First-principles data

When a Re-on-Ga substitution in GaS (space group R-3m, rhombohedral) (1 in 14) is calculated with B3LYP, the theoretical widest band gap in the vicinity of the Fermi level is 1.991 eV and the theoretical occupied-unoccupied gap is 1.991 eV. Experiment gives GaS (3-layer polytype, R-3m) a band gap of 2.55 eV (film, room-temperature photoluminescence). We ran BEEF-vdW on In4RhLa3 (space group Im-3m, cubic) and found that its atomic volume is 28.7 Å³/atom. When a (11-20)-oriented surface of Al4Cu3 (space group R3m, rhombohedral) (6.8 Å film) is calculated with r2SCAN, the surface energy is 1.22 J m-2. When Sn2PbCdS4 (space group P4/mmm) is calculated with LDA, the electronic DOS in a window of about ±0.4 eV centered on the Fermi energy is 0.154 states/eV per atom. When H substituting for O (site 3 of 3) in Sr2SnO4 (space group P42/ncm) (1 in 16) is calculated with r2SCAN, the cell parameter a is 5.844 Å, the cell length c is 12.52 Å, the d_avg (doped site to nearest atom) is 2.361 Å and the change in cell volume per atom is 2.612 %. We ran PBEsol on a (101)-oriented surface of CdAg2I4 (space group I-42m, tetragonal) (22.7 Å film) and found that its surface energy is 0.11 J m-2. We ran PBEsol on Cd2Au6Mn (space group C2/m, monoclinic) (remark: not the ground state) and found that its net magnetic moment μ is 0.46 μB/atom. We ran optPBE-vdW on a neutral vacant Cs site in GaCsP (space group Immm, orthorhombic) (30-atom cell, from the pure elements) (remark: doubtful: it includes the strain energy of another functional's geometry) and found that its ΔEf is 1.82 eV. When Mg substituting for Ag (next to 6 Ag and 6 Pd) in Pd4Ag5 (space group I4/mmm) (1 in 15) is calculated with LDA (remark: doubtful), the electronic DOS in a window of about ±0.4 eV centered on the Fermi energy is 0.534 states/eV per atom. We ran rSCAN on Si4GeCSn2 (space group Pm, monoclinic) and found that its ΔHf is 0.36 eV atom⁻¹. When TaNb2WS8 (space group R3m) is calculated with HSE06+D3(BJ), the electronic DOS in a window of about ±0.4 eV centered on the Fermi energy is 0.442 states/eV per atom. When a neutral vacant Mg site (site 1 of 3) in Cd5Mg3Te8 (space group Pm, monoclinic) (32-atom cell) is calculated with r2SCAN, the average displacement of first-nearest-neighbor atoms away from the defect site is 0.026 Å and the largest host-atom relaxation distance is 0.329 Å. When Nb3CAs (space group Cmcm, orthorhombic) is calculated with PET-MAD-S 1.6 (machine-learned potential), the isotropic shear modulus μ (Hill approximation) is 81.50 GPa, the aggregate Young's modulus Y (VRH) is 212.8 GPa, the Poisson's ratio (Voigt–Reuss–Hill average) is 0.305, the longitudinal sound velocity vl (polycrystalline) is 5.952 km s⁻¹, the S-wave velocity of the polycrystalline material is 3.150 km s⁻¹ and the θD^el is 427.1 K. We ran r2SCAN+rVV10 on a Pt-on-Pd substitution in Co3PdSiGe3 (space group Cm, monoclinic) (1 in 4) and found that its substitution energy is -0.14 eV. We ran PBEsol on a Sb-on-P substitution (6-fold site) in HfSrP2 (space group R3m, rhombohedral) (1 in 14) and found that its substitution energy is 1.45 eV. We ran PBEsol on a neutral vacant Ni site in Al5NiMo2 (space group P4/mmm, tetragonal) (32-atom cell) and found that its electronic DOS in a window of about ±0.4 eV centered on the Fermi energy is 0.589 states/eV per atom, its spin polarisation of the electronic states near the Fermi level is -13.90 %, its net spin magnetic moment per cell is 1.479 μB and its largest atomic spin magnetic moment is 0.369 μB. When a Zr-on-Sc substitution in CuPt3Sc3Ge2 (space group P31m, trigonal) (1 in 9) is calculated with vdW-DF3-opt1 (remark: doubtful: it includes the strain energy of another functional's geometry), the substitution energy is 0.26 eV. We ran vdW-DF-cx on a (110)-oriented surface of PtLa (space group Fm-3m, cubic) (12.6 Å film) (remark: doubtful: it includes the strain energy of another functional's geometry) and found that its surface energy is 1.24 J m-2. When a (10-11)-oriented surface of PdCo4 (space group R-3m, rhombohedral) (6.6 Å film) is calculated with HSE06 (remark: doubtful: the cells may be in different spin or electronic states, so their differences needn't come from the stated change), the net magnetic moment μ is 1.66 μB/atom. We ran HSE06+D3(BJ) on GeS2O8 (space group C2/m, monoclinic) and found that its theoretical widest band gap in the vicinity of the Fermi level is 5.852 eV and its theoretical occupied-unoccupied gap is 5.852 eV. We ran BEEF-vdW on CmCl3 (space group P63/m, hexagonal) and found that its net magnetic moment μ is 1.75 μB/atom. When Y3Ca3P3Te2S (space group Cm, monoclinic) is calculated with HSE06, the bulk elastic modulus is 60 GPa. When an In-on-Ge substitution (site 1 of 5) in Sn6Ge5Si5 (space group P3m1, trigonal) (1 in 15) is calculated with HSE06, the theoretical occupied-unoccupied gap is 0.000 eV. We ran vdW-DF3-opt2 on HgZnCd4S6 (space group Cm, monoclinic) and found that its electron effective mass is 0.08 m_e.